Computed values

Task: estimate the an optimally tuned hybrid (PBE-based) result for chalcopyrite MgSnAs2 [I-42d].
Answer: tuned percentage of short-range HF exchange 27.0 % and Wannier spread Ω of the orbital used for tuning 3.14 Å²

Task: estimate the a hydrogen-like model (on r2SCAN+rVV10's band mass) result for As in an interstitial position (As_i) in In5SnSb3Te [#1] (remark: a hydrogen-like estimate).
Answer: donor transition level below the conduction band minimum 0.00 eV and ionisation energy of the defect's deepest level with respect to the closer band edge 0.00 eV

Task: estimate the r2SCAN result for ZnCo3Fe8O16 (zinc cobalt iron oxide) [#115].
Answer: crystallographic density Dx 5.30 g/cm3, energy relative to competing phases 36 meV/atom, E_coh per atom 5.06 eV/atom and DOS(EF) 0.23 per eV per atom

Q: What does r2SCAN give for Sc23Al40AsO96 [#21]?
A: The volume is 9.9 A^3/atom.

Task: estimate the r2SCAN result for VSe (vanadium selenide) [#62] (non-spin-polarized).
Answer: crystallographic density Dx 6.77 g/cm3, E_coh per atom 4.28 eV/atom and DOS(EF) 0.475 per eV per atom

Q: What does G₀W₀@r2SCAN give for LuGa7(BF4)8 [#121] (start: r²SCAN)?
A: The minimum over k of Ec(k) − Ev(k) in r2SCAN-based G0W0 is 3.06 eV and the minimum direct gap minus fundamental gap from G0W0 on top of r2SCAN is 0.02 eV.

Q: What does r2SCAN+rVV10 give for LaGeBi [#63]?
A: The ΔHf is -0.84 eV/atom.

Q: What does r2SCANh give for MgBe2Te3 (magnesium beryllium telluride) [#36]?
A: The volume is 25.8 A^3/atom.

Q: What does r2SCAN give for Hf12Sn3TcO32 (hafnium tin technetium oxide) [#5]?
A: The bulk modulus K is 195 GPa.

Task: estimate the r2SCAN+rVV10 result for a (100)-oriented surface of LaGaSe2 (lanthanum gallium selenide) [#26].
Answer: ionization potential (semilocal DFT) 4.63 eV and E_vac − E_CBM (semilocal DFT) 4.06 eV

Q: What does r2SCAN give for a (0001)-oriented surface of Zr4Al3 intermetallic [#191]?
A: The surface energy per unit area is 2.06 J/m².

Q: What does r2SCAN+rVV10 give for AgInTeSe [#9]?
A: The net spin moment is 0.00 Bohr magnetons per atom.

Q: What does HSE06 give for SrV3O9 [C2221]?
A: The computed E_gap is 1.55 eV.

Task: estimate the r2SCAN result for the (010) surface of ThMn3Al2 [Cmmm].
Answer: adsorption energy of the undissociated N2 molecule with the r²SCAN meta-GGA -2.54 eV

Task: estimate the r2SCAN result for α-Cu3V2O8.
Answer: bulk modulus K 66 GPa
As measured, it has a bulk modulus of 52 GPa (high-pressure synchrotron X-ray diffraction).

Task: estimate the r2SCAN+rVV10 result for Ca6Zn2O (calcium zinc oxide) [#14].
Answer: net spin moment 0.00 Bohr magnetons per atom

Task: estimate the RPBE result for a (100)-oriented surface of Cr3Al intermetallic [#223] (remark: relaxed again to a volume 15% smaller than its try's).
Answer: RPBE-calculated oxygen adsorption energy ΔE_O* -1.71 eV, RPBE-calculated carbon adsorption energy ΔE_C* 1.39 eV and RPBE adsorption energy of C relative to that of O 3.10 eV

Task: estimate the PBEsol result for Hf4NiGa [P4/mcc].
Answer: ΔHf -0.37 eV/atom

Task: estimate the r2SCAN result for a (015)-oriented surface of Nb5GaC2 (niobium gallium carbide) [#71].
Answer: surface energy per unit area 2.34 J/m²

Q: What does r2SCAN give for a (11-22)-oriented surface of Pd4PbSb3 (palladium lead antimonide) [#187] (remark: perhaps lowered by a distortion)?
A: The surface energy per unit area is 0.85 J/m².

Task: estimate the r2SCAN result for the zircon ScVO4 (310) surface.
Answer: surface energy per unit area 0.77 J/m²

Task: estimate the r2SCAN result for a (001)-oriented surface of Ti2TaSi2 (titanium tantalum silicide) [#127].
Answer: adsorption energy of the undissociated H2O molecule with the r²SCAN meta-GGA -1.03 eV

Q: What does r2SCAN give for a neutral O vacancy in Mg3(BO3)2 [Pnnm]?
A: The net magnetic moment of the vacancy supercell relative to the pristine supercell is 0.00 μB.

Task: estimate the r2SCAN+rVV10 result for NiIn31Te16S32 [Cm].
Answer: computed E_gap 0.54 eV

Q: What does r2SCAN give for Mn3Ru intermetallic [#63]?
A: The bulk modulus K is 126 GPa.

Q: What does r2SCAN give for Ba2Pb(AsO4)2 [R-3m]?
A: The crystallographic density Dx is 6.30 g/cm3, the energy relative to competing phases is 11 meV/atom and the E_coh per atom is 4.88 eV/atom.

Task: estimate the r2SCAN result for Ti4GeSi7 [#24].
Answer: computed E_gap 0.00 eV

Q: What does r2SCAN+rVV10 give for Ge2Sb2S5 [#164]?
A: The bulk modulus K is 44 GPa.

Q: What does HSE06 give for Bi6TiO8(PO4)2 [#5]?
A: The computed E_gap is 4.00 eV.

Q: What does r2SCAN give for LiNiSb2 (lithium nickel antimonide) [#164]?
A: The net spin moment is 0.00 Bohr magnetons per atom.

Task: estimate the r2SCAN result for interstitial C in Pd6B [C2/c].
Answer: binding energy of a single interstitial C atom -1.12 eV, lattice volume expansion due to a single carbon interstitial 8.1 Å3 and net spin moment change of the simulation cell after inserting one carbon atom 0.00 μB

Q: What does DD-r2SCANH with spin-orbit coupling give for MgBeTe2 (magnesium beryllium telluride) [#122]?
A: The DD-r²SCANH direct–fundamental gap difference Eg,dir − Eg is 0.00 eV.